Calculated properties

[PBEsol] TaNbO5 [P-1, #2]: V/N = 12 Å3/atom
[LDA] 1T-TaS2 [P-3m1], sheet, 2 layers: density of states within about 0.2 eV of the Fermi energy = 0.544 states/eV per atom
[PET-OMAD-S+D3(BJ) (machine-learned potential)] Sb2S3 [R-3m], sheet, 1 layer: energy of cleavage = 0.6 J/m^2
[PBEsol] ordered Sn0.75Ge0.25O2 [P2/m, #10]: cell parameter a = 4.674 Å, b = 3.146 Å, cell length c = 9.387 Å, mass per unit volume = 6.699 g/cm3, mean NN distance = 1.992 Å, lattice angle β of the conventional cell = 90.63 deg
[PBEsol] ThRhSi3(100) surface [I4mm, #107], d_slab = 4.2 Å (remark: doubtful): density of states within about 0.2 eV of the Fermi energy = 0.494 states/eV per atom
[PBEsol] TaWN2 [P3m1, #156], biaxially strained by -1.2% in the (0001) plane: cell parameter a = 2.852 Å, cell length c = 5.785 Å
[HSE06] ordered Mg0.5Cd0.5Se [P3m1, #156], neutral interstitial hydrogen atom, supercell size: 36 atoms (remark: doubtful): net spin magnetisation per cell = 1 Bohr magnetons
[r2SCAN] RbYS2(11-20) surface [R-3m, #166], d_slab = 6.1 Å: E_vac − E_CBM = 2.1 eV
[rev-vdW-DF2] WSTe [P-3m1, #164]: formation energy per atom = -0.4 eV/atom
[WC] diamond cubic Si [Fd-3m]: K_0 = 92 GPa; vs measured: bulk modulus = 98 GPa (cubic diamond, 298 K)
[HSE06] ordered Sc0.25Al0.75N(11-20) surface [P3m1, #156], d_slab = 8.0 Å: calculated E_gap = 3.6 eV
[PBE] Na3TlTe3 [Pm-3m, #221]: arithmetic mean of the Voigt and Reuss shear moduli = 5.51 GPa, aggregate Young's modulus Y (VRH) = 15.21 GPa, C11 = 44.03 GPa, C12 = 9.94 GPa, C44 = 1.95 GPa, ω_max(Γ) of the simulation cell = 156.9 cm-1
[MACE-MPA-0 (machine-learned potential)] alpha2-trititanium aluminide, tantalum dopant on a titanium site, -2.25% biaxial strain in the (0001) plane, 1/18 doping: substitution energy E_sub = 0.2 eV
[PBE] ordered InGa0.5Al0.5O3 [R3, #146], mercury dopant on an aluminum site, 1 of 4 replaced: calculated width of the largest electronic gap close to E_F = 1.079 eV, calculated highest occupied to lowest unoccupied eigenvalue gap = 0.000 eV
[PBE0@PBE] B2 potassium chloride(110) surface, d_slab = 15.9 Å: calculated direct band gap = 6.287 eV; vs measured: bulk KCl (NaCl structure, Fm-3m): band gap = 8.5 eV (approximate value)
[LDA] alumina (Al2O3) [R-3, #148], (11-20) face, d_slab = 9.6 Å: E_vac − E_CBM = 4.1 eV; vs measured: Al2O3 (phase not stated): electron affinity = 1.92 eV
[PBE] ordered W0.5Mo0.5Te0.5S1.5, two-dimensional (2D) nanosheet: mean NN distance = 2.479 Å, height difference Δz between the highest and lowest atoms = 3.501 Å, cell parameter a = 3.229 Å, b = 5.976 Å, mean Te–neighbor distance (3 nearest neighbors) = 2.851 Å, mean S–neighbor distance (3 nearest neighbors) = 2.438 Å
[r2SCAN] protactinium dicarbide (PaC2) [I4/mmm, #139], (001) face, d_slab = 9.1 Å: mean NN distance = 1.674 Å, geometric slab thickness excluding atomic radii = 7.372 Å, separation of the closest pair of atoms = 1.354 Å
[r2SCAN] Te [P4/mmm]: V/N = 32 Å3/atom; vs measured: Te (P3121): volume = 34.00 Å³/atom (diffraction)
[revPBE+D3(BJ)] willemite-II Si3N4 [I-43d], S substituting for N, 1 in 16 (remark: doubtful: it includes the strain energy of another functional's geometry): substitution energy E_sub = 4.9 eV
[PET-OMat-S (machine-learned potential)] TaNS [P4/nmm]: arithmetic mean of the Voigt and Reuss shear moduli = 84.22 GPa, aggregate Young's modulus Y (VRH) = 221.6 GPa, C11 = 311.0 GPa, C12 = 153.1 GPa, C13 = 127.9 GPa, C33 = 366.8 GPa
[PBEsol] Cd3Hg3S3TeSe2(10-10) surface [P31m, #157], d_slab = 19.3 Å: mean NN distance = 2.555 Å, geometric slab thickness excluding atomic radii = 17.78 Å, separation of the closest pair of atoms = 2.445 Å
[LDA] Ga3P2As(11-20) surface [P3m1, #156], d_slab = 7.8 Å: calculated direct band gap = 1.464 eV
[HSE06] lead chloride (PbCl2) [Fm-3m, #225], (110) face, d_slab = 12.2 Å: calculated E_gap = 4.3 eV; vs measured: PbCl2 (Pnma): band gap = 4.86 eV (probably a direct gap, at an unstated temperature, from optical spectra, on microcrystals embedded in NaCl)
[r2SCAN] m-lithium zirconate(010) surface, d_slab = 4.5 Å (remark: doubtful: it includes the strain energy of another functional's geometry): surface energy γ = 2.9 J/m^2
[r²SCAN+rVV10] WCrGe2Si2 [Amm2, #38], nickel dopant on a silicon site (next to 3 Cr, 5 Ge and 2 W), 1 of 12 replaced: density of states within about 0.4 eV of the Fermi energy = 0.297 states/eV per atom, spin polarisation near the Fermi level = -44.82 %, highest spin moment of any atom = 0.884 Bohr magnetons
[HSE06] carbon (C) [R-3m, #166], two-dimensional (2D) nanosheet, 1-layer slab (remark: doubtful): work function = 4.3 eV; vs measured: C (graphene monolayer, P63/mmc): work function = 4.63 eV (monolayer, ultraviolet photoelectron spectroscopy)
[rev-vdW-DF2] W3TeS5 [Cm, #8]: mass per unit volume = 7.977 g/cm3, mean NN distance = 2.450 Å, cell parameter a = 5.582 Å, b = 9.664 Å, cell length c = 6.726 Å, lattice angle β of the conventional cell = 105.6 deg
[PBE] Heusler Co2MnGa, cadmium dopant on a gallium site, 1 of 8 replaced (remark: doubtful): density of states within about 0.4 eV of the Fermi energy = 0.708 states/eV per atom, spin polarisation near the Fermi level = 48.70 %
[PBEsol] Ta6NiZn [Pm-3, #200]: cell parameter a = 5.077 Å
[PBE] NiAs-type chromium antimonide [P6_3/mmc, #194]: cell parameter a = 4.021 Å, cell length c = 5.882 Å, mass per unit volume = 7.005 g/cm3, mean NN distance = 2.748 Å, separation of the closest pair of atoms = 2.748 Å; vs measured: a = 4.12, c = 5.44 Å (hexagonal NiAs-type, single crystal, X-ray diffraction), density = 7.11 g/cm³
[PBE+SOC] PbSnSSe [R3m], (11-20) surface, 12.8 Å film (remark: doubtful: it includes the strain energy of another functional's geometry): surface energy γ = 0.2 J/m^2